Computed values

In experiments on LaIn3 (Pm-3m), the formation enthalpy is -209 kJ/mol (AuCu3 type, 298 K, calorimetry).
Q: What does r2SCAN+rVV10 give for LaIn₃ in Pm3̄m, cubic (remark: doubtful: it includes the strain energy of another functional's geometry)?
A: The formation energy from the elements is -0.6 eV atom⁻¹.

Q: What does revPBE give for L12 ZrIr₃?
A: The density of states within about 0.2 eV of the Fermi energy is 0.726 states/eV per atom and the mean magnitude of the group velocity on the Fermi surface is 4.935 10⁵ m/s.

Q: What does GGA-PBE give for ordered Sc₀.₅Al₀.₅N in P4̄m2, tetragonal (-1% (001) biaxial strain)?
A: The volume per atom is 12 A^3/atom.

Task: estimate the GGA-PBEsol result for NiAs-type SnCu.
Answer: electron-phonon resistivity at 300 K 5 μΩ·cm

Task: estimate the r²SCAN result for AlB₂N₂P in I4̄m2, tetragonal (-1.2% uniaxial strain parallel to [100]).
Answer: calculated energy gap 1.1 eV

Q: What does r²SCAN give for ScCu₂ in I4/mmm, tetragonal?
A: The density of states within about 0.2 eV of the Fermi energy is 0.346 states/eV per atom and the mean magnitude of the group velocity on the Fermi surface is 5.419 10⁵ m/s.

Task: estimate the GGA-PBEsol result for normal spinel MgAl₂O₄ ([001] axis strained by -3%, remaining dimensions unchanged).
Answer: strain energy 7.704 meV atom⁻¹ and tension-positive uniaxial stress -8.237 GPa

Q: What does GGA-PBEsol give for B2 RuAl in Pm-3m (+2.4% biaxial strain in the (001) plane)?
A: The ρλ perpendicular to the c-axis is 5.861 10⁻¹⁶ Ω m², the c-axis resistivity scaling figure of merit (ρ_0λ) is 5.264 10⁻¹⁶ Ω m² and the average in-plane stress (σ_xx + σ_yy)/2 (tensile > 0) is 7.517 GPa.

Task: estimate the HSE result for GaBAs2 in R3m.
Answer: calculated smallest valence-to-conduction band gap at the same k-point 1.005 eV

Q: What does r²SCAN give for Ru₂CuNi in P3m1, trigonal (remark: without LO-TO splitting)?
A: The ω_max(Γ) is 280 cm-1.

Q: What does DFT-LDA give for ordered In₀.₂₅Al₀.₇₅Sb in P4̄3m, cubic?
A: The calculated smallest valence-to-conduction band gap at the same k-point is 0.920 eV.

Task: estimate the PET-OMAD-S (machine-learned potential) result for CuAgAl₂S₄ in I4̄, tetragonal.
Answer: shear modulus (VRH average) 24.53 GPa, Young's modulus (Voigt–Reuss–Hill average) 66.76 GPa, highest phonon frequency at q = 0 for the cell used in the calculation 442.0 cm-1, energy relative to the composition-weighted average of CuAlS₂ and AgAlS₂ in their I4̄2d forms 10.49 meV atom⁻¹, polycrystalline Poisson's ratio ν (Hill average) 0.361 and longitudinal wave velocity of the polycrystalline aggregate 5.444 km s⁻¹

When CaMoO4 (I41/a) is measured, the bulk modulus is 80.17 GPa (tetragonal, single crystal, 298 K, Hill average of single-crystal constants, adiabatic, ultrasonic pulse).
Task: estimate the GGA-PBEsol result for scheelite-type CaMoO₄ in I4₁/a, tetragonal.
Answer: bulk elastic modulus 82 GPa

Task: estimate the PBEsol on HSE06 bands+SOC result for zinc-blende BeS in F4̄3m, cubic.
Answer: isotropically averaged electron mobility μ_e at 300 K 564.3 cm² V⁻¹ s⁻¹ and 300 K hole mobility μ_p, avg. over crystal directions 152.6 cm² V⁻¹ s⁻¹

Q: What does GGA-PBEsol give for TaW₂ in I4/mmm, tetragonal?
A: The formation energy from the elements is -0.1 eV atom⁻¹.

When unstrained Ga (Cmce) is measured, the volume is 19.47 Å³/atom (diffraction).
Q: What does GGA-PBEsol give for Ga-I (-1% uniaxial strain parallel to [100])?
A: The volume per atom is 19 A^3/atom.

Q: What does DFT-LDA give for NbP in P-6m2?
A: The density of states within about 0.2 eV of the Fermi energy is 0.262 states/eV per atom, the mean magnitude of the group velocity on the Fermi surface is 3.254 10⁵ m/s, the intraband plasma frequency ω_p (isotropic average) is 2.366 eV, the in-plane Drude plasma frequency is 2.089 eV, the bare c-axis plasma frequency ω_p,c is 2.841 eV and the ρ × λ (directional average) is 36.29 10⁻¹⁶ Ω m².

Q: What does GGA-PBE give for body-centered cubic Na (bcc starting configuration)?
A: The density of states within about 0.4 eV of the Fermi energy is 0.460 states/eV per atom.

In experiments on KBr (Fm-3m), the density is 2.75 g/cm³ (cubic, specific gravity) and a = 6.59 Å (298 K).
Task: estimate the GGA-PBEsol result for rock-salt KBr.
Answer: density ρ 2.804 g cm⁻³, mean nearest-neighbor separation 3.278 Å, unit-cell edge length a 6.556 Å and average of the 6 shortest interatomic distances from the Br site 3.278 Å

In the lab, MgSnO3 (R-3) shows a = 5.234 Å (rhombohedral).
Task: estimate the GGA-PBEsol result for ilmenite-type MgSnO₃ in R3̄, rhombohedral.
Answer: density ρ 5.592 g cm⁻³, mean nearest-neighbor separation 2.045 Å, unit-cell edge length a 5.279 Å, c lattice constant 14.10 Å and mean interatomic distance between tin and its 6 nearest neighbouring atoms 2.090 Å

Q: What does GGA-PBEsol give for BaAgSF in P4/nmm, tetragonal (remark: without LO-TO splitting)?
A: The ω_max(Γ) is 289 cm-1.

Q: What does r²SCAN give for ordered AlAs₀.₅Sb₀.₅ in P4̄m2, tetragonal (external pressure of 3 GPa)?
A: The volume per atom is 25 A^3/atom.

Task: estimate the GGA-PBEsol result for Ta₃HfC₄ in I4/mmm, tetragonal (with the lattice vectors of Ta₃NbC₄).
Answer: basal-plane ρ_e-ph at 300 K 13.85 μΩ·cm, e-ph resistivity at 300 K (I ∥ c) 18.09 μΩ·cm, EPC constant λ 0.605 and 300 K electron mean free path 6.096 nm

Task: estimate the MACE-MPA-0 (machine-learned potential) result for LiSnP in P4/nmm, tetragonal.
Answer: min. optical phonon freq. at Γ (imag. as negative) 49.12 cm-1

In experiments on unstrained BN (cubic, zincblende, F-43m), the density is 3.48 g/cm³ (theoretical density).
Q: What does GGA-PBEsol give for BN in F4̄3m, cubic (-3% (110) biaxial strain)?
A: The density ρ is 3.702 g cm⁻³, the mean nearest-neighbor separation is 1.520 Å, the minimum distance from B to its nearest neighbors is 1.520 Å, the longest B bond length in the first coordination shell is 1.551 Å and the lattice strain Δd/d_0 of the (110) planes is 0.788 %.

Task: estimate the GGA-PBEsol result for Zr3TiNi4Sn4 in P-43m.
Answer: average electron effective mass 0.56 m_0

Task: estimate the GGA-PBEsol result for AuCuSn₂ in P3̄m1, trigonal.
Answer: min. optical phonon freq. at Γ (imag. as negative) 84.04 cm-1, basal-plane ρ_e-ph at 300 K 6.904 μΩ·cm, e-ph resistivity at 300 K (I ∥ c) 10.05 μΩ·cm, EPC constant λ 0.387 and 300 K electron mean free path 13.51 nm

When unstrained InP (F-43m) is measured, the Young's modulus is 86 GPa and the Poisson's ratio is 0.36. When unstrained InP (zincblende, F-43m) is measured, the shear modulus is 36.5 GPa (isotropic polycrystal average).
Task: estimate the GGA-PBEsol result for InP (+0.75% (111) biaxial strain).
Answer: shear modulus (VRH average) 31.97 GPa, Young's modulus (Voigt–Reuss–Hill average) 82.09 GPa, strain energy 1.223 meV atom⁻¹, average in-plane stress (σ_xx + σ_yy)/2 (tensile > 0) 1.017 GPa and polycrystalline Poisson's ratio ν (Hill average) 0.284

Q: What does GGA-PBEsol give for NaLi₂Bi in Fm3̄m, cubic?
A: The volume per atom is 21 A^3/atom.

Q: What does GGA-PBEsol give for BeSO4 in I-4 (+2% biaxial strain in the (001) plane)?
A: The lattice strain Δd/d_0 of the (001) planes is -1.092 %.

Task: estimate the GGA-PBEsol result for Al₃P₂Sb in I4̄m2, tetragonal (remark: doubtful).
Answer: average electron effective mass 0.32 m_0

Q: What does GGA-PBEsol give for YGaN2 in P3m1?
A: The formation energy from the elements is -0.9 eV atom⁻¹.